compound, observed, method, volume [Å³/atom]
zinc-blende CdTe, volume 34.01 Å³/atom (diffraction), BEEF-vdW, 37